Simulation summary

We ran SevenNet-l3i5 (machine-learned potential) on trigonal Au1 In1 Se1 Te1 (P3m1) (remark: without LO-TO splitting) and found that its top optical phonon is 180 cm-1.
We ran PBEsol on tetragonal O5 Si1 W1 (I4mm) (remark: without LO-TO splitting) and found that its top optical phonon is 1084 cm-1.
When B2 AuMg ([001] axis strained uniaxially by +1.2%) is calculated with PBE (remark: without LO-TO splitting), the top optical phonon is 189 cm-1.
We ran SevenNet-l3i5 (machine-learned potential) on cubic ordered NaIn$_{0.5}$Al$_{0.5}$ (F-43m) (remark: without LO-TO splitting) and found that its top optical phonon is 199 cm-1.
We ran r²SCAN on tetragonal Th2 Tl1 (I4/mcm) (remark: without LO-TO splitting) and found that its top optical phonon is 126 cm-1.
We ran PBEsol on tetragonal Ga1 N5 Sc3 Y1 (I4mm) (remark: without LO-TO splitting) and found that its top optical phonon is 736 cm-1.
We ran PET-OMat-S (machine-learned potential) on hexagonal Mn1 O4 Rb6 (P6$_3$mc) (remark: not the ground state; without LO-TO splitting) and found that its top optical phonon is 395 cm-1.
We ran PBE on hexagonal titanium dioxide (TiO$_2$) (P6$_2$22) (-2% (10-10) biaxial strain) (remark: without LO-TO splitting) and found that its top optical phonon is 972 cm-1. When unstrained TiO2 (rutile, P42/mnm) is measured, the highest zone-centre phonon is 826 cm⁻¹ (Raman).